Calculated properties

Formula  Symmetry  Case  Method  Remark  Result  measured
GaIn2BN4  Cm, monoclinic  under 2 GPa pressure  GFN1-xTB (tight binding)  -  cell volume per atom 13 Å³ per atom  -
W7Mo  P-4m2, tetragonal  ε_[110] = -3%, uniaxial  r2SCAN meta-GGA  -  cell volume per atom 16 Å³ per atom  -
AlBNP  P3m1, trigonal  -  r²SCAN+rVV10  doubtful: two programs disagree under rev-vdW-DF2  c 9.202 Å  -
Hg3S2Se  C2, monoclinic  -  PBE+D3(BJ)  -  directional harmonic mean hole mass ⟨1/m_h*⟩⁻¹ 1.710 m₀; G_Hill 14.18 GPa; VRH-averaged elastic modulus E 35.67 GPa; polycrystalline Poisson's ratio ν (Hill average) 0.258; longitudinal wave speed c_L in a polycrystal 2.275 km/s  -
C14 Laves phase CaCd2  -  -  revPBE  -  second-order elastic constant C33 92.73 GPa; second-order elastic constant C44 23.53 GPa; polycrystalline Poisson's ratio ν (Hill average) 0.240; longitudinal wave speed c_L in a polycrystal 3.675 km/s; transverse sound velocity v_t of the polycrystalline aggregate 2.150 km/s; Debye temperature Θ_D from the average sound velocity 238.8 K  -
Zn2SnGeO6  R3  -1.6% biaxial strain in the (0001) plane  GGA-PBEsol  -  ε_⊥ (normal to the (0001) plane) 1.486 %  -
TaNbN2  Cm, monoclinic  -  PET-OMat-S (machine-learned potential)  -  cell volume per atom 11 Å³ per atom  -
GaAl3As3Sb  R3m, rhombohedral  -  GGA-PBEsol  -  lattice parameter a 8.208 Å; c 10.04 Å; density 4.228 g/cc; mean nearest-neighbour distance 2.496 Å  -
HfO2  P42/nmc  +1.5% biaxial strain in the (110) plane  GGA-PBE  -  elastic strain energy 5.479 meV/atom; mean in-plane stress σ_∥ (positive = tensile) 5.340 GPa  -
PbZnO2  P4mm  +1.2% uniaxial strain along [110]  rev-vdW-DF2  -  cell volume per atom 16 Å³ per atom  -
Sr3MoCrO7  I4mm, tetragonal  -  PBE+U  -  ΔE_f -2.8 eV/atom  -
wurtzite AlSb  P63mc, hexagonal  (0001) biaxial strain, ε = -1.2%  PBE+D4  -  cell volume per atom 29 Å³ per atom  unstrained AlSb (F-43m): volume = 28.86 Å³/atom (diffraction)
SrFeCO2  P4/mmm, tetragonal  -  GGA-PBEsol  -  lattice parameter a 3.984 Å; c 3.602 Å; density 5.444 g/cc; mean nearest-neighbour distance 2.054 Å  -
Sn2SiGe3  P3m1, trigonal  (0001) biaxial strain, ε = +0.75%  r2SCAN meta-GGA  -  elastic strain energy 1.148 meV/atom; mean in-plane stress σ_∥ (positive = tensile) 1.093 GPa  -
NbW3S8  Cm  -3% uniaxial strain along [010]  GFN1-xTB (tight binding)  -  mean density of states in a window of roughly ±0.4 eV centred on E_F 0.530 states/eV per atom; elastic strain energy 8.378 meV/atom; uniaxial tensile stress (negative in compression) -5.636 GPa  -
Ru3Ir5  Amm2, orthorhombic  (001) biaxial strain, ε = -1.2%  r2SCAN meta-GGA  -  cell volume per atom 14 Å³ per atom  -